First-principles data

HSE06+D3 gives beta-FeB (Pnma) a net magnetic moment μ of 1.41 μB/atom. Measurements on it find a net moment of 0.55 μB/atom (from magnetic isotherms, on a polycrystal).

PET-OMAD, harmonic, on a structure that the potential relaxed and DFT didn't gives Li$_2$GeO$_3$ (Cmc2$_1$) (remark: without LO-TO splitting) a highest optical phonon frequency at Γ of 781 cm⁻¹.

HISS predicts that chalcopyrite AgGaSe$_2$ (with r2SCAN cell and atomic positions) has a theoretical minimum vertical gap between the valence and conduction bands of 1.83 eV. In experiments on it, the band gap is 1.7 eV (optical absorption edge).

vdW-DF3-opt2 gives MnBr$_2$ (P-3m1) (remark: in its own antiferromagnetic order) a net magnetic moment μ of 0.00 μB/atom.